DFT results

Ga2MgO4 in Cmce, orthorhombic
functional: HSE06
computed bandgap energy: 3.77 eV

rutile GeO2 in P42/mnm
functional: r²SCAN
computed bandgap energy: 2.51 eV
expt.: band gap 4.68 eV (rutile, 10 K, optical absorption)